Computed values

Formula  Symmetry  Case  measured  Functional  Remark  Result
palladium monosulfide (PdS)  P6₃/mmc, hexagonal  under biaxial strain of +1% in the (0001) plane  unstrained PdS (tetragonal PdS, P42/m): highest zone-centre phonon 400.1 cm⁻¹ (ceramic, 10 K, Raman scattering)  DFT (r2SCAN)  without LO-TO splitting  top zone-centre optical mode 212 cm^-1
Al₄PAsSb₂  Cm, monoclinic  under uniaxial strain of -1.5% in the [001] direction  -  mBJ  -  m_e* 0.40 mₑ
PtPd2Al  Fmmm  -  -  hybrid DFT (HSE06)  doubtful: it includes the strain energy of another functional's geometry  ΔE_f -0.82 eV/atom
NiCu₃Al₈  C222, orthorhombic  P = 12 GPa  -  DFT (r2SCAN)  -  lattice parameter a 4.638 Å; unit cell dimension b 8.179 Å; c-axis length 8.230 Å; mass density 4.949 g/cm^3; average nearest-neighbor distance ⟨d_NN⟩ 2.407 Å; mean distance d_avg of the 10 nearest atoms from the Ni site 2.423 Å
2H β-CuCNS  -  under uniaxial strain of -4.5% in the [112̄0] direction  CuCNS (rhombohedral beta-CuCNS, R3m): smallest direct gap 3.84 eV (film, UV-vis absorption)  DD-r²SCANH  -  theoretical minimum direct energy gap 4.182 eV
HfTiPt₉In  I4/mmm, tetragonal  -  -  SCAN  -  density of states within about 0.4 eV of the Fermi energy 0.378 states/eV per atom
Ca₃PbSe₄  I4/mmm, tetragonal  -  -  hybrid DFT (HSE06)  -  relative energy vs. P4/mmm ordering -0.224 meV/atom
Al₆As₅Sb  Pm, monoclinic  -  -  MACE-MPA-0+D3(BJ) (machine-learned potential)  without LO-TO splitting  top zone-centre optical mode 360 cm^-1
NaLiZnTe2  P3m1  -  -  DFT (PBEsol)  -  orientationally averaged effective hole mass (harmonic average) 0.360 mₑ; Hill shear modulus 14.44 GPa; VRH-averaged elastic modulus E 36.89 GPa; single-crystal elastic constant C11 56.83 GPa; single-crystal elastic constant C12 21.96 GPa
YB12  Fm-3m  -  -  DFT (PBEsol)  -  ΔE_f -0.26 eV/atom
carbon diselenide (CSe₂)  Pa3̄, cubic  P = 0.5 GPa  -  hybrid DFT (HSE06)  -  theoretical minimum direct energy gap 3.179 eV; orientationally averaged effective hole mass (harmonic average) 1.005 mₑ
Sr₂Fe₂CP₂  C2/m, monoclinic  -  -  MS-B86bl  doubtful: it includes the strain energy of another functional's geometry  ΔE_f -0.52 eV/atom